Computed values

We ran PET-OMat-S (machine-learned potential) on Ti3Co3Ge2Si in P-6 and found that its average volume per atom is 13.5 Å³ per atom.
When tetragonal SrCaHf2O6 in P4mm, no. 99 is calculated with GGA-PBEsol, the average volume per atom is 13.8 Å³ per atom.
We ran GGA-PBE on orthorhombic ordered AlP0.75As0.25 in Amm2, no. 38 and found that its average volume per atom is 21.5 Å³ per atom.
When trigonal In2GaAlN4 in P3m1, no. 156 (P3m1 configuration, 40% heteroatomic pairs) is calculated with GGA-PBE, the average volume per atom is 13.6 Å³ per atom.
When orthorhombic Ba3ZrTi2O9 in Cmm2, no. 35 (ε_biax = -0.8% in the (100) plane) is calculated with GGA-PBEsol, the average volume per atom is 13.4 Å³ per atom.
We ran GGA-PBEsol on tetragonal GeInSbS4 in I-4m2, no. 119 and found that its average volume per atom is 21.7 Å³ per atom.
We ran GGA-PBE on Mg2Hg2SeTe3 in Pmm2 and found that its average volume per atom is 33.8 Å³ per atom.
When orthorhombic Ba2SrZr3O9 in Cmmm, no. 65 is calculated with GGA-PBEsol, the average volume per atom is 14.4 Å³ per atom.
When hexagonal ordered MgTe0.5Se0.5 in P-6m2, no. 187 is calculated with GGA-PBE, the average volume per atom is 23.8 Å³ per atom.
When Sr2TiSnO6 in I4/m (at 6 GPa) is calculated with r²SCAN, the average volume per atom is 12.2 Å³ per atom.
When tetragonal YNi2Si2 in I4/mmm, no. 139 (ε_[001] = +2%, uniaxial) is calculated with GGA-PBEsol, the average volume per atom is 14.6 Å³ per atom. Measurements on unstrained YNi2Si2 (I4/mmm) find a volume of 14.97 Å³/atom (diffraction).
When molybdomenite (PbSeO3) is calculated with rev-vdW-DF2, the average volume per atom is 15.9 Å³ per atom. In the lab, PbSeO3 (P21/m) shows a volume of 16.00 Å³/atom (diffraction).